[DFT-PBE] SnGe2SiO8 (space group P-1) (remark: doubtful: it includes the strain energy of another functional's geometry): formation energy = -1.78 eV/atom
[DFT-PBE] YScIn2Al8N12 (space group Cm, monoclinic): formation energy = -1.17 eV/atom
[DFT-PBEsol] AlInGa4P3As3 (space group P1, triclinic): formation energy = -0.34 eV/atom
[DFT-PBEsol] ordered In0.25Ga0.25Al0.5P (space group Pm, monoclinic): formation energy = -0.42 eV/atom
[DFT-PBE] orthorhombic PtSi (space group Pnma): formation energy = -0.66 eV/atom; vs experimental value: formation enthalpy = -120 kJ/mol, or -0.62 eV/atom (298.15 K)
[DFT-r2SCAN] ordered Sn0.25Si0.75 (space group C2/m, monoclinic): formation energy = 0.10 eV/atom
[DFT-PBEsol] ordered Ba0.5Sr0.5TiO3 (space group P4/mmm, tetragonal): formation energy = -3.25 eV/atom
[PBEsol+D3(BJ)] InGaO3 (space group R32, rhombohedral) (remark: doubtful: it includes the strain energy of another functional's geometry): formation energy = -1.81 eV/atom